First-principles data

LDA gives NbNiSi in F-43m (at 3 GPa) a lowest q = 0 optical phonon frequency ν$_{opt}$ (minus sign if imaginary) of 273.6 1/cm.
PBEsol gives KLaRu$_{2}$O$_{6}$ in Imm2 a ΔH$_{f}$ of -1.79 eV/atom.
PW91 predicts that MnFeCo$_{6}$ in Fm-3m (on the lattice of MnFePd6) has a magnetic moment per atom of 2.13 μB per atom.
PBE+D4 gives wurtzite cuprous chloride in P6$_{3}$mc an atomic volume of 19.4 A^3/atom. Experimentally, it has a volume of 21.25 Å³/atom (diffraction).
PBE gives hollandite RbRu$_{4}$O$_{8}$ a density of electronic states g(E) within roughly 0.4 eV on either side of the Fermi level of 0.630 states/eV per atom.
r²SCAN predicts that Pb$_{4}$C$_{3}$Ge in P-4m2 (at 6 GPa) has a unit-cell edge length a of 3.787 angstrom, a unit cell dimension c of 11.33 angstrom, a mass density of 9.583 g cm⁻³, a mean NN distance of 2.325 angstrom, a distance from germanium to the closest atom in its first coordination shell of 2.636 angstrom and a longest Ge–X distance (X = first-shell neighbor) of 2.636 angstrom.
r²SCAN gives CsLiSO in P3m1 (on the lattice of RbLiSO) a conduction-band effective mass of 0.73 mₑ.
r2SCAN+rVV10 predicts that W$_{3}$MoS$_{8}$ in P-6m2 (+1% uniaxial strain along [1-100]) has a strain energy of 1.292 meV/atom and a uniaxial normal stress (compression negative) of 2.280 GPa.